Task: estimate the PET-MAD-S 1.6 (machine-learned potential) result for Ba2Ag2In (Immm).
Answer: mean atomic volume 31.6 Å3/atom

Q: What does DFT (PBEsol) give for CuInSn (P4/nmm)?
A: The mean atomic volume is 21.1 Å3/atom.

Q: What does DFT-LDA give for fluorite-type nickel disilicide ((110) plane strained biaxially by +2.25%)?
A: The mean atomic volume is 13.1 Å3/atom.
As measured, unstrained NiSi2 (Fm-3m) has a volume of 13.17 Å³/atom (diffraction).

Task: estimate the PET-OMat-S (machine-learned potential) result for ordered Sn0.5Ge0.25Si0.25 (Pmm2).
Answer: mean atomic volume 28.9 Å3/atom

Task: estimate the r2SCAN meta-GGA result for MoVSi2 (P2/m).
Answer: mean atomic volume 13.5 Å3/atom

Q: What does SOGGA give for TiRh (Cmmm)?
A: The mean atomic volume is 14.3 Å3/atom.
As measured, TiRh (P4/mmm) has a volume of 14.60 Å³/atom (diffraction).

Q: What does PET-OMat-S (machine-learned potential) give for Ni2AuIn (P4/mmm)?
A: The mean atomic volume is 14.8 Å3/atom.

Q: What does HSE06 hybrid DFT give for BeZn4S4Te (R3m)?
A: The mean atomic volume is 20.5 Å3/atom.

Q: What does MS-PBEl give for CaLa2Zn (P4/mmm) ((100) plane strained biaxially by +0.8%)?
A: The mean atomic volume is 34.2 Å3/atom.

Q: What does DFT (PBEsol) give for ordered In0.25Ga0.75As0.5Sb0.25P0.25 (Pm)?
A: The mean atomic volume is 24.8 Å3/atom.

Q: What does PET-OMAD-S (machine-learned potential) give for SnO2 (Ama2)?
A: The mean atomic volume is 22.2 Å3/atom.
Measurements on SnO2 (P42/mnm) find a volume of 11.97 Å³/atom (diffraction).

Q: What does GFN1-xTB (tight binding) give for Ga2Al2PAs3 (Fmm2)?
A: The mean atomic volume is 22.5 Å3/atom.

Task: estimate the DFT (PBEsol) result for MgYIr2Ga2 (P-3m1) ((0001) plane strained biaxially by +2%).
Answer: mean atomic volume 17.6 Å3/atom

Task: estimate the r2SCAN meta-GGA result for monoclinic bismuth trioxide.
Answer: mean atomic volume 16.7 Å3/atom
As measured, Bi2O3 (P21/c) has a volume of 16.47 Å³/atom (diffraction).

Q: What does PET-OMat-S (machine-learned potential) give for nickel(II) metaphosphate (C2/m)?
A: The mean atomic volume is 12.8 Å3/atom.

Q: What does DFT (PBEsol) give for HfTiMoPd (P4mm)?
A: The mean atomic volume is 16.5 Å3/atom.

Task: estimate the MACE-MPA-0 (machine-learned potential) result for RhIn2 (I4/mcm).
Answer: mean atomic volume 20.7 Å3/atom

Q: What does SCAN+rVV10 give for Ti3C2V (P63/mmc)?
A: The mean atomic volume is 12.3 Å3/atom.

Q: What does r2SCAN meta-GGA give for Mg3ZnZr4Bi4 (I4mm)?
A: The mean atomic volume is 24.1 Å3/atom.

Task: estimate the PET-MAD-S 1.6 (machine-learned potential) result for FrInTe2 (P63/mmc).
Answer: mean atomic volume 38.3 Å3/atom

Task: estimate the DFT (PBEsol) result for BaTi2O5 (Pmmn).
Answer: mean atomic volume 14.8 Å3/atom
Experiment gives BaTi2O5 (C2) a volume of 12.70 Å³/atom (293 K, diffraction).

Task: estimate the DFT (PBEsol) result for CsRbPdH4 (P-4n2).
Answer: mean atomic volume 22.0 Å3/atom

Task: estimate the DFT (PBEsol) result for BeZnSeTe (Pmm2).
Answer: mean atomic volume 22.2 Å3/atom

Q: What does r²SCAN+rVV10 give for NbMo2Se2Te4 (P3m1) (at 4.5 GPa)?
A: The mean atomic volume is 23.0 Å3/atom.